Simulation summary

CuAuSn (I4/mmm), +2.4% uniaxial strain along [100] by PBEsol => mean atomic volume 17.9 Å^3/atom
K2MnCl4Br2 (I4/mmm) by N12 => mean atomic volume 27.4 Å^3/atom
Cu2SiSe3 (Cc), +1.5% biaxial strain in the (100) plane by PBEsol => mean atomic volume 20.7 Å^3/atom
B19 WIr (Pmma), +2.4% uniaxial strain along [001] by r2SCAN => mean atomic volume 15.1 Å^3/atom; vs experimental value: unstrained WIr (Pmma): volume = 14.78 Å³/atom (diffraction)
Ba7Sb3N2 (I4/mmm), at 1.5 GPa by PET-OMat-S (machine-learned potential) => mean atomic volume 34.9 Å^3/atom
manganese(II) telluride (P6_3/mmc) by MACE-MPA-0 (machine-learned potential) => mean atomic volume 23.9 Å^3/atom; vs experimental value: MnTe (Fm-3m): volume = 26.73 Å³/atom (diffraction)
In5N2P2Sb (R3m), at 3 GPa by r2SCAN => mean atomic volume 22.1 Å^3/atom
C10H12Cl2AgN4O2 (P-1), at 1.5 GPa by r2SCAN+D3(BJ)-ATM => mean atomic volume 9.6 Å^3/atom
PdNiGe (P4/nmm) by HSE06 => mean atomic volume 13.4 Å^3/atom
SrTa4O11 (P6_322), at 16 GPa by HSE06 => mean atomic volume 12.1 Å^3/atom; vs experimental value: SrTa4O11 (P6322) at ambient pressure: volume = 13.05 Å³/atom (295 K, diffraction)
Zr3Ga3Al2 (Pmmm) by HSE06 => mean atomic volume 18.2 Å^3/atom
RbLiPtF6 (P-31m) by PET-MAD-S 1.6 (machine-learned potential) => mean atomic volume 15.1 Å^3/atom
CaLaZn (I4mm), -1.6% uniaxial strain along [100] by PBEsol => mean atomic volume 28.8 Å^3/atom
Hg3S2Te (Cm) by Stillinger-Weber (force field) => mean atomic volume 27.6 Å^3/atom
Ru5NiAl6 (Cmmm) by PET-OMat-S (machine-learned potential) => mean atomic volume 13.3 Å^3/atom
ordered Sr0.5Ca0.5O2 (C2) by PBEsol => mean atomic volume 13.7 Å^3/atom
YFeIrSi2 (I-4m2), -1% biaxial strain in the (001) plane by r2SCAN+rVV10 => mean atomic volume 15.3 Å^3/atom
ordered In0.875Ga0.125Sb0.625As0.375 (P3m1), at 8 GPa by GAM => mean atomic volume 29.7 Å^3/atom
CsCd4Bi3 (P4/mmm) by AM05 => mean atomic volume 33.4 Å^3/atom
ordered Mg0.5Cd0.5SiAs2 (I-4) by PBEsol => mean atomic volume 23.6 Å^3/atom
La6Co2Mn (P-31m) by SevenNet-0 (machine-learned potential) => mean atomic volume 31.2 Å^3/atom
BaAgZn6 (P4/mmm) by PBEsol (remark: doubtful) => mean atomic volume 19.9 Å^3/atom
LiHfIrGe (F-43m) by HSE06 => mean atomic volume 14.9 Å^3/atom
double perovskite strontium aluminum niobate by HSE06 => mean atomic volume 11.7 Å^3/atom